crystal	space group	system	theory	result	measured
LiTl3O2	C2/m	-	vdW-DF-cx	average volume per atom 19.5 Å³ per atom	-
KGe3As3	Pbam	-	r2SCAN+rVV10	modulus of rigidity 19 GPa; elastic modulus 47 GPa	-
Ca2Ir2Si	C2/c	-	r²SCAN	formation enthalpy -0.81 eV/atom	-
BaPd₂SnSb (barium palladium tin antimonide)	P2₁/m	(100)-oriented surface	r²SCAN	E_vac − EF 3.76 eV	-
Mg-Zn compound Mg₂Zn₁₁	Pm-3	(211)-oriented surface	r²SCAN	specific surface energy 0.97 J/m^2	-
Na₃AlTe₃ (sodium aluminum telluride)	P2₁/c	-	r2SCAN+rVV10	average volume per atom 30.6 Å³ per atom	volume = 31.50 Å³/atom (diffraction)
KNbWO₆ (potassium niobium tungsten oxide)	Ima2	-	r²SCAN	total magnetic moment per atom 0.00 Bohr magnetons per atom	-
CaSnN₂ (calcium tin nitride)	Pna2₁	-	the study of doping limits (r2SCAN, against HSE06's band edges)	n-type doping limit below the conduction band minimum -0.59 eV; p-type dopability limit above the valence band edge 1.17 eV; doping limit (lesser of n-type and p-type) -0.59 eV	-
D023 hafnium trialuminide	-	(114)-oriented surface	r²SCAN	F adsorption energy (r2SCAN) -1.992 eV	-
Ti-Ta-Mo compound TiTa₂Mo	F-43m	(110)-oriented surface	r²SCAN	E_vac − EF 4.62 eV	-
ordered Cd₀.₅Zn₀.₅GeAs₂	I-4	-	r²SCAN	formation enthalpy -0.18 eV/atom	-
DyTiO₃Cl	C2/m	-	r²SCAN	modulus of rigidity 44 GPa; elastic modulus 117 GPa	-
Gd₇MnSc₈O₁₆ (gadolinium manganese scandium oxide)	R-3m	-	r²SCAN	mass density 5.39 g cm⁻³; formation energy with respect to competing phases 236 meV atom⁻¹; atomisation energy per atom 6.37 eV/atom; density of states at the Fermi level 0.15 per eV per atom	-
Sc₃Ge₇ (scandium germanide)	Cmmm	-	r2SCAN+rVV10	average volume per atom 17.9 Å³ per atom	-
La-Ni-Sn compound La₃Ni₃Sn₄	I-43d	(110)-oriented surface, spin-paired calculation	r²SCAN	specific surface energy 0.91 J/m^2	-
KHf₄S₈ (potassium hafnium sulfide)	R-3m	-	r2SCAN+rVV10	mass density 4.86 g cm⁻³; formation energy with respect to competing phases -5 meV atom⁻¹; atomisation energy per atom 5.85 eV/atom; density of states at the Fermi level 0.33 per eV per atom	-